Computed values

| formula | space group | case | experiment | method | remark | result |
|---|---|---|---|---|---|---|
| Ga3NPSb | P3m1 | pressurized to 6 GPa | - | PBEsol | - | lowest optical phonon at the zone centre (negative if imaginary) 33.75 cm⁻¹ |
| BaCdOPo | P63mc | (10-10) biaxial strain, ε = +2.25% | - | r2SCAN | doubtful | static dielectric constant 13.7 |
| Cd2Hg2ZnSe5 | Cm | (001) biaxial strain, ε = +1.5% | - | r2SCAN | - | energy relative to the unstrained cell 2.278 meV/atom; mean in-plane stress, positive in tension 0.874 GPa |
| ICl3 (iodine trichloride) | P-1 | pressurized to 6 GPa | - | r²SCAN+D4 | - | computed smallest direct gap 1.635 eV |
| Sr2PtAu | Amm2 | - | - | PBEsol | - | volume 26.9 Å³/atom |
| K2SrSnS4 | I-42m | under biaxial strain of -4.5% in the (001) plane, other dimensions fixed | - | PBEsol | without LO-TO splitting | highest zone-center phonon frequency 330 cm-1 |
| AgZr2Al | P4/mmm | - | - | LDA | - | volume 18.2 Å³/atom |
| Ba2SrCa | F-43m | - | - | PBEsol | - | bulk modulus 11 GPa |
| Mg2AgInSe4 | I-42m | (100) biaxial strain, ε = -1.5% | - | PET-OMat-S (machine-learned potential) | - | energy relative to the unstrained cell 1.655 meV/atom; mean in-plane stress, positive in tension -0.651 GPa |
| Sr6SnGeNF | F-43m | in the Sr6SnPbNF lattice | - | r²SCAN0 | - | computed smallest direct gap 1.192 eV |
| Ca2AgPtIn4 | Amm2 | - | - | HSE06 | - | formation energy -0.59 eV/atom |
| CuZr2N | R3m | - | - | PBEsol | - | formation energy -0.91 eV/atom |
| NaYS2 | R-3m | - | - | Hartree-Fock | - | computed smallest direct gap 10.75 eV |
| Y3RuZn2 | P4/mmm | - | - | LDA | - | density of states within about 0.2 eV of the Fermi level 0.814 states/eV per atom |
| 1T-SiTe2 | P-3m1 | +2% uniaxial strain along [11-20] | - | HISS+SOC | - | computed band gap 0.00 eV |
| BaPtP | P-6m2 | - | - | HSE06 | - | density of states within about 0.2 eV of the Fermi level 0.417 states/eV per atom; mean Fermi velocity 6.241 10⁵ m/s |
| BaSr3Cd4In4 | Pm | - | - | r2SCAN | - | volume 30.2 Å³/atom |
| TiSiC2 | P3m1 | pressurized to 6 GPa | - | DSH | - | computed smallest direct gap 1.893 eV |
| HgSn4S5 | R-3m | in the PbSn4S5 lattice | - | PBEsol | without LO-TO splitting | highest zone-center phonon frequency 212 cm-1 |
| NaScTe2 | P-3m1 | - | NaScTe2 (R-3m): band gap 1.2 eV (powder, optical absorption) | PBEsol+SOC | - | computed band gap 0.34 eV |
| Sr2ZrO4 | Pbam | - | - | GW (G0W0 from PBEsol) | - | computed smallest direct gap 5.144 eV |
| B5N4P | I-4m2 | - | - | SevenNet-l3i5 (machine-learned potential) | doubtful: it relaxed to a cell whose proportions differ from the given one's by over 8% | lowest optical phonon at the zone centre (negative if imaginary) 222.0 cm⁻¹ |
| CaMg5Se6 | C2/m | at 8 GPa | - | LDA | - | computed smallest direct gap 2.643 eV |
| Pb3CdTe3S | Pmmm | - | - | r2SCAN | - | highest zone-centre vibration of the computed cell 180.5 cm⁻¹ |